First-principles data

Mg7Au in C2/m by r2SCAN meta-GGA → net magnetic moment 0.00 μB/atom
Be3P2 in I-42d by BEEF-vdW → volume 13.1 Å³/atom
Zr5Ta3C7 in Cm by DFT (PBE) → net magnetic moment 0.00 μB/atom
MgCd2S3 in P-3m1 by r²SCAN+rVV10 → shear modulus 44 GPa
Na3CrF6 in P21/c by r²SCAN+U (remark: the magnetic order is undecided) → net magnetic moment 0.30 μB/atom
NbAuAl in P63/mmc by r2SCAN meta-GGA → shear modulus 74.4 GPa, Young's modulus 195 GPa
KAgPdO2 in Cmcm by HSE06 hybrid DFT → calculated least direct gap 2.97 eV, density 5.78 g/cm³, energy above competing phases -18 meV/atom
VMnIrGa in Imm2 by r2SCAN meta-GGA → largest atomic moment 3.28 μB, magnetisation 0.00 T, size of the spin polarisation at Fermi level 0.0 %, lead of parallel spins over the best other order -80 meV per magnetic atom
Rb4LiAgO4 in C2/m by HSE06 hybrid DFT → volume 18.0 Å³/atom
LaCuPb in P63/mmc by r2SCAN meta-GGA → density 8.76 g/cm³, cohesive energy 4.08 eV/atom, states at Fermi level 0.16 per eV per atom
ZrAl in P-6m2 by r2SCAN meta-GGA → density 5.10 g/cm³, energy above competing phases 76 meV/atom, cohesive energy 5.11 eV/atom, states at Fermi level 0.49 per eV per atom; vs measured: ZrAl (Cmcm): density = 5.02 g/cm³ (X-ray density, Guinier X-ray diffraction)
Li2CaSiS4 in I-42m by r²SCAN+rVV10 → net magnetic moment 0.00 μB/atom
UAs in P63/mmc by DFT (PBE) → formation energy -0.55 eV/atom; vs measured: UAs (Fm-3m): formation enthalpy = -234.3 kJ/mol (298.15 K, National Bureau of Standards selected thermochemical value)
B3O4F in Cmc21 by evGW0 → calculated band gap 11.75 eV
BaPdF6 in R-3m by r2SCAN meta-GGA → density 5.13 g/cm³, energy above competing phases -194 meV/atom, cohesive energy 4.04 eV/atom
ordered BSe0.5S0.5 in R-3m by HSE06 hybrid DFT → calculated band gap 2.62 eV